Task: estimate the rev-vdW-DF2 result for SiSb4Se7 in P-3m1.
Answer: volume 26.0 Å³ per atom

Task: estimate the rev-vdW-DF2 result for TaHfC2 in R-3m (under biaxial strain of -3% in the (10-10) plane).
Answer: volume 11.1 Å³ per atom

Q: What does HSE06+D3 give for C10H14O4Pt in P-1 (under biaxial strain of -1.6% in the (001) plane)?
A: The volume is 9.1 Å³ per atom.
When unstrained C10H14O4Pt (P-1) is measured, the volume is 9.54 Å³/atom (200 K, diffraction).

Q: What does r2SCAN give for Al3Ag5 in C2/m?
A: The volume is 16.5 Å³ per atom.

Q: What does bond-order (force field) give for zinc telluride in P6_422 (pressurized to 4 GPa) (remark: doubtful: it relaxed to a cell whose proportions differ from the given one's by over 8%)?
A: The volume is 23.3 Å³ per atom.
In the lab, ZnTe (F-43m) at ambient pressure shows a volume of 28.08 Å³/atom (diffraction).

Q: What does r2SCANh give for Mg7HgS6Se2 in P3m1?
A: The volume is 23.8 Å³ per atom.

Task: estimate the CHGNet 0.3.0 (machine-learned potential) result for NiTi2F9 in P-3m1.
Answer: volume 15.1 Å³ per atom

Task: estimate the PBEsol result for Sn2In4FeSc2 in I4/mmm.
Answer: volume 21.8 Å³ per atom

Q: What does SevenNet-l3i5 (machine-learned potential) give for double perovskite calcium magnesium tungstate?
A: The volume is 12.1 Å³ per atom.
Experiment gives Ca2MgWO6 (P21/c) a volume of 11.60 Å³/atom (293 K, diffraction).

Q: What does r2SCAN give for Sc6Mn3AlGa2C3 in C2/m (-1.6% uniaxial strain along [100])?
A: The volume is 15.1 Å³ per atom.

Q: What does MACE-MPA-0 (machine-learned potential) give for BaIrRhO6 in P312 (at 8 GPa)?
A: The volume is 14.4 Å³ per atom.

Q: What does PET-OMAD-S (machine-learned potential) give for Ca3Ti2O7 in Cmc21?
A: The volume is 11.7 Å³ per atom.

Q: What does PBEsol give for C15 ZrFe2 in Fd-3m (-1.5% biaxial strain in the (001) plane)?
A: The volume is 13.6 Å³ per atom.
Experiment gives unstrained ZrFe2 (Fd-3m) a volume of 14.83 Å³/atom (diffraction).

Q: What does HSE06 give for RaAgSF in P4/nmm?
A: The volume is 22.5 Å³ per atom.

Task: estimate the r2SCAN result for Pt12Rh2Ir in I4/m (pressurized to 5 GPa).
Answer: volume 14.8 Å³ per atom

Task: estimate the PET-OMAD-S+D3(BJ) (machine-learned potential) result for xenon tetrafluoride in I4/m (pressurized to 4 GPa).
Answer: volume 13.5 Å³ per atom